DFT results

MACE-MPA-0 (machine-learned potential) predicts that Fe2CoNi (Pmma, no. 51) has an average volume per atom of 12 Å³ per atom. DFT (LDA) predicts that In4Se3S (P3m1, no. 156) has a calculated largest eigenvalue gap in the neighborhood of the Fermi level of 0.215 eV and a calculated E_gap (HOMO-LUMO) of 0.215 eV. DFT (LDA) predicts that a phosphorus atom occupying a carbon lattice site (P_C) in niobium gallium carbide MAX phase (on 1 of 8 sublattice sites) (remark: doubtful: it includes the strain energy of another functional's geometry) has a substitutional energy of 1.5 eV. DFT-HSE06 predicts that a neutral Hf vacancy in HfZrO4 (C2/m) (36-atom cell) has a calculated largest eigenvalue gap in the neighborhood of the Fermi level of 2.983 eV, a calculated E_gap (HOMO-LUMO) of 0.000 eV, a total magnetization of the cell of 4 Bohr magnetons and a maximum spin magnetic moment on a single atom of 0.724 Bohr magnetons. DFT (LDA) predicts that the Al2CS(11-20) surface (R3m, no. 160) (3.4 Å thick film) has a calculated energy band gap of 1.9 eV. DFT (LDA) gives a neutral H interstitial in GaAlO3 (R32) (40-atom cell, from the pure elements) (remark: doubtful: it includes the strain energy of another functional's geometry) a defect formation energy of 2.9 eV. PW91 predicts that the strontium disilicide(11-20) surface (R-3m, no. 166) (9.7 Å thick film) has a calculated energy band gap of 0.0 eV. As measured, bulk SrSi2 (SrSi2 type, P4332) has a band gap of 0.04 eV (thermal gap from carrier density at 180-300 K, Hall carrier density). DFT-PBEsol gives an isolated sheet of Ge4Te3SSe4 (remark: doubtful) an electron work function of 5.3 eV. PBE+D3(BJ) predicts that a selenium atom occupying a sulfur lattice site (Se_S) in 2H-tantalum(IV) sulfide (P63/mmc, no. 194) (on 1 of 16 sublattice sites) has an a of 3.309 angstrom, a lattice constant c of 12.09 angstrom, a ⟨d_NN⟩ (dopant site, 3-fold coordination) of 2.605 angstrom and a relative change in mean atomic volume of 1.013 %. PBE+D3(BJ) predicts that ZrVS4 (P2/m) has a calculated energy band gap of 0.0 eV. DFT-PBE gives HfZrGe2O8 (I-4, no. 82) an a of 4.906 angstrom and a lattice constant c of 10.67 angstrom. DFT-PBE predicts that a (11-20) film of TaN (about 9 Å thick, with Mo for the outermost Ta) has an average DOS within approximately ±0.2 eV of the Fermi level of 0.537 states/eV per atom. DFT-PBE predicts that the (11-20) surface of CdMnTe2 (P3m1) (4.5 Å film) (remark: not the ground state) has a net magnetization of 1.2 μB/atom. DFT-PBEsol predicts that Sc3InN4 (Cmmm) has an a of 6.355 angstrom, a cell parameter along the b axis of 9.078 angstrom and a lattice constant c of 3.203 angstrom. DFT-PBEsol predicts that the Ba2Sn(010) surface (Pnma, no. 62) (5.5 Å thick film) has an electron work function of 2.1 eV. DFT-PBE gives pyrite-type ruthenium ditelluride an average volume per atom of 22 Å³ per atom. As measured, it has a volume of 21.75 Å³/atom (diffraction). r2SCAN0 gives a neutral Li interstitial in β-Si3N4 (P63/m) (28-atom cell) (remark: doubtful) a total magnetization of the cell of 0.500 Bohr magnetons and a maximum spin magnetic moment on a single atom of 0.013 Bohr magnetons. PBE+D3(BJ) predicts that BiSbTe3 (P1, no. 1) has an a of 4.327 angstrom, a cell parameter along the b axis of 10.33 angstrom and a lattice constant c of 11.46 angstrom. PET-OMAD-S (machine-learned potential) predicts that a neutral zinc vacancy defect (Vac_Zn) (site 3 of 3) in CdZn5 (P-6m2, no. 187) (supercell size: 24 atoms, chemical potential limit: Cd-rich) has a defect formation energy of 0.4 eV. DFT-r2SCAN predicts that an isolated sheet of SnPbSe2 (remark: doubtful: it includes the strain energy of another functional's geometry) has a formation enthalpy of -0.5 eV/atom. DFT-PBE predicts that the (110) surface of InGaSe2 (P4/mmm) (11.3 Å film) has an electron work function of 4.3 eV. DFT-PBEsol gives the rock-salt nickel(II) oxide(110) surface (7.3 Å thick film) (remark: not the ground state; doubtful) a calculated energy band gap of 0.0 eV. In experiments on bulk NiO (rock-salt, Fm-3m), the band gap is 4.0 eV (approximate, gap for the d states). DFT-r2SCAN gives Au3Y3Se4S2 (R3) a bulk modulus K of 49 GPa. HSE06@PBE predicts that the NaSb(001) surface (P21/c, no. 14) (5.5 Å thick film) has an E_vac − E_CBM of 2.2 eV. DFT-PBEsol predicts that an arsenic atom occupying a silicon lattice site (As_Si) in SrCaSi (Pnma, no. 62) (25% As substitution) (remark: doubtful) has a total magnetization of the cell of 0.217 Bohr magnetons and a maximum spin magnetic moment on a single atom of 0.010 Bohr magnetons. DFT-HSE06 predicts that barium iodide (P31m, no. 157) has a calculated largest eigenvalue gap in the neighborhood of the Fermi level of 4.005 eV and a calculated E_gap (HOMO-LUMO) of 4.005 eV. DFT-PBEsol predicts that Ba2SnPbO6 (I4/m, no. 87) has an average volume per atom of 15 Å³ per atom. HSE06@PBE gives the (110) facet of orthorhombic tridymite (silicon dioxide) (C2221, no. 20) (4.4 Å thick film) a calculated energy band gap of 7.2 eV. Experiment gives bulk SiO2 (amorphous, fused silica) a band gap of 9.0 eV (298 K). DFT-PBEsol gives neutral indium on the cadmium site (In_Cd) in defect chalcopyrite cadmium indium telluride (35 atoms per supercell) a calculated largest eigenvalue gap in the neighborhood of the Fermi level of 0.693 eV and a calculated E_gap (HOMO-LUMO) of 0.000 eV. As measured, undoped CdIn2Te4 (I-4) has a band gap of 1.27 eV (optical absorption). DFT-PBEsol gives TiTaC2 (R-3m) an a of 3.097 angstrom and a lattice constant c of 30.20 angstrom. DFT-PBEsol gives the zinc germanium nitride(010) surface (P21/c, no. 14) (15.9 Å thick film) an E_vac − E_VBM of 5.9 eV. PBE+D3(BJ) predicts that WSSe (Cm, no. 8) has an average volume per atom of 19 Å³ per atom.